When LiAuTe (Fddd) (+3% uniaxial strain along [010]) is calculated with HSE06@PBE, the calculated energy gap is 1.66 eV. When RuCo2Ni2Si10 (R3m) (+3% uniaxial strain along [1-100], other dimensions held) is calculated with PET-OMat-S (machine-learned potential), the energy difference ΔE with respect to the unstrained lattice is 7.301 meV/atom and the axial stress under uniaxial loading (tensile positive) is 5.680 GPa. We ran PET-OMAD-S (machine-learned potential) on Ge15Si (P3m1) (+2.4% biaxial strain in the (0001) plane, other dimensions held) and found that its energy difference ΔE with respect to the unstrained lattice is 11.99 meV/atom and its average in-plane normal stress (+ tensile, − compressive) is 3.366 GPa. We ran PBE+U on NaCrSnO4 (Imma) and found that its maximum spin magnetic moment on a single atom is 2.980 Bohr magnetons. When gamma-TiCu (P4/nmm) (-1% biaxial strain in the (100) plane) is calculated with PET-OMat-S (machine-learned potential), the energy difference ΔE with respect to the unstrained lattice is 1.102 meV/atom and the average in-plane normal stress (+ tensile, − compressive) is -1.308 GPa. We ran WC on a two-dimensional structure of Bi3GaSe3Te3 (on the lattice of Bi3SbSe3Te3) and found that its IP is 5.53 eV. When cubic LaAlO3 (Pm-3m) (+1.5% uniaxial strain along [110]) is calculated with WC, the CBM effective mass is 0.56 mₑ. When LaScAl2O6 (P-3m1) is calculated with PBE, the mh* (harmonic average over directions) is 1.742 mₑ. When cubic HgTe (F-43m) is calculated with LDA, the volume per atom is 33.2 Å3/atom. Experiment gives it a volume of 33.70 Å³/atom (diffraction). We ran GFN1-xTB (tight binding) on ordered In0.6Ga0.4P (I-4m2) (+1.2% uniaxial strain along [100]) and found that its energy difference ΔE with respect to the unstrained lattice is 0.903 meV/atom and its axial stress under uniaxial loading (tensile positive) is 0.982 GPa. When Ta2O5 (C2/m) (+1% biaxial strain in the (100) plane) is calculated with PBE, the lattice parameter a is 8.672 Å, the b-axis length is 6.803 Å, the c is 6.007 Å, the ρ_calc is 5.572 g/cm³, the mean nearest-neighbour (NN) spacing is 1.893 Å and the minimum first-shell coordination distance d_min of O is 1.868 Å. Measurements on unstrained Ta2O5 (tantite) find a density of 8.45 g/cm³ (calculated from X-ray cell). We ran r2SCAN+D3(BJ)-ATM on SrCaTi2O6 (I-42m) (-2.4% biaxial strain in the (001) plane) and found that its volume per atom is 11.1 Å3/atom.